DFT results

compound	symmetry	case	experiment	method	remark	result
ordered Mg$_{0.5}$Cd$_{0.25}$Zn$_{0.25}$Te	P3m1, No. 156	-	-	BLYP+D3(BJ)	-	elastic constant C$_{13}$ 29.47 GPa; elastic constant C$_{33}$ 74.15 GPa; elastic constant C$_{44}$ 10.19 GPa; Poisson's ratio ν$_{H}$ in the Hill approximation 0.366; v$_{L}$ (polycrystal) 3.543 km/s; polycrystalline shear wave velocity 1.626 km/s
BaAlSi	P-6m2, No. 187	(0001) biaxial strain, ε = -1.5%	-	DFT (PBEsol)	without LO-TO splitting	highest-frequency Γ mode without LO–TO splitting 444 cm^-1
Al$_{3}$N$_{2}$P	P3m1, No. 156	-	-	RPBE	-	D(E) averaged from about 0.2 eV below to about 0.2 eV above E$_{F}$ 0.108 states/eV per atom
ordered Ge$_{0.25}$Si$_{0.75}$	R3m, No. 160	(0001) biaxial strain, ε = +0.75%	-	GFN1-xTB (tight binding)	-	strain energy 1.313 meV per atom; average in-plane stress (tensile positive) 1.239 GPa
Cd$_{3}$Zn$_{3}$TeS$_{2}$Se$_{3}$	P31m, No. 157	-	-	PET-OMat-S (machine-learned potential)	-	G$_{VRH}$ 19.73 GPa; E$_{VRH}$ 52.24 GPa; elastic constant C$_{11}$ 74.80 GPa; elastic constant C$_{12}$ 38.36 GPa; elastic constant C$_{13}$ 30.98 GPa; elastic constant C$_{33}$ 96.35 GPa
ordered Sn$_{0.5}$Ge$_{0.5}$	F-43m, No. 216	-	-	AM05	-	total density of states (TDOS) at E$_{F}$ 0.053 states/eV per atom
TiS$_{3}$ (titanium trisulphide)	P2$_{1}$/m, No. 11	+1.5% (001) biaxial strain, out-of-plane dimension fixed	unstrained TiS3 (P21/m): hole mass = 0.95 m_e (along b, nano-ARPES)	PBE+D3(BJ)	doubtful	hole effective mass (harmonic mean over directions) 0.700 m0
HgI2-type zinc dichloride	-	-	a = 3.7, c = 10.67 Å (γ), density = 3.09 g/cm³ (β, calculated from lattice parameters)	PBE+D3(BJ)	-	lattice parameter a 3.675 Å; c-axis lattice parameter 10.66 Å; density ρ 3.141 g/cm3; ⟨d$_{NN}$⟩ 2.288 Å
Na2KBiF6	Fm-3m	-	-	DFT (PBEsol)	-	density ρ 3.294 g/cm3; ⟨d$_{NN}$⟩ 2.470 Å; lattice parameter a 9.370 Å; average of the 6 shortest interatomic distances from the Bi site 2.231 Å
ScTiAl$_{2}$O$_{6}$	R3, No. 146	-	-	DFT (PBE)	-	total magnetic moment per atom 0.10 μ_B/atom
alpha-quartz SiO2	P3121	+1% biaxial strain in the (0001) plane	unstrained SiO2 (P3221): highest zone-centre phonon = 1157 cm⁻¹ (1.5 K, infrared reflectivity fit)	BKS (force field)	without LO-TO splitting	highest-frequency Γ mode without LO–TO splitting 1228 cm^-1
Ga2Pb	P-3m1	-	-	DFT (r2SCAN)	-	density ρ 8.114 g/cm3; ⟨d$_{NN}$⟩ 2.826 Å; lattice parameter a 3.615 Å; c-axis lattice parameter 6.270 Å; average of the 3 shortest interatomic distances from the Ga site 2.692 Å
spinel zinc gallium oxide	Fd-3m, No. 227	ε_[111] = +2.4%, uniaxial	-	DFT-LDA	-	calculated lowest direct band-gap energy E$_{dir}$ 2.625 eV
ordered Zr$_{0.5}$Hf$_{0.5}$O$_{2}$	R-3m, No. 166	-	-	DFT (PBEsol)	-	compression modulus 263 GPa
MgMnSeTe	Pm, No. 6	ε_[001] = -1%, uniaxial	-	DFT (PBE)	-	total magnetic moment per atom 0.00 μ_B/atom
Ti$_{3}$MoSi$_{3}$Ge	Pmm2, No. 25	(100) biaxial strain, ε = +0.8%	-	DFT (r2SCAN)	-	V/N 14.9 Å3/atom
elemental gallium-III	I4/mmm, No. 139	-	Ga (Cmcm): volume = 18.68 Å³/atom (257 K, diffraction)	DFT (PBEsol)	-	V/N 17.7 Å3/atom
ordered InAs$_{0.5}$Sb$_{0.5}$	R3m, No. 160	-	-	DFT (r2SCAN)	-	formation energy per atom -0.29 eV/atom
ordered AgIn$_{0.5}$Ga$_{0.5}$O$_{2}$	C2/m, No. 12	-	-	r²SCAN+D3(BJ)-ATM	-	calculated lowest direct band-gap energy E$_{dir}$ 1.300 eV
CaMnO2	C2/m	-	-	DFT-LDA	doubtful	hole effective mass (harmonic mean over directions) 1.308 m0
cuprite dicopper oxide	-	-	highest zone-centre phonon = 605 cm⁻¹ (cuprite, single crystal, infrared reflectance with Kramers-Kronig transformation)	DFT (PBE)	without LO-TO splitting	highest-frequency Γ mode without LO–TO splitting 618 cm^-1
S (sulphur)	Pm-3m, No. 221	ε_[111] = +0.5%, uniaxial	-	TPSS	doubtful: the k-mesh, or the interpolation on it, may be too coarse	strain energy -0.117 meV per atom; tension-positive uniaxial stress -0.183 GPa
RuOS	Cmmm	-	-	MACE-MPA-0 (machine-learned potential)	doubtful: it relaxed to a cell whose proportions differ from the given one's by over 8%	V/N 13.9 Å3/atom
ordered Sn$_{0.5}$Ge$_{0.5}$Te	P4/mmm, No. 123	-	-	DFT-LDA	-	V/N 28.4 Å3/atom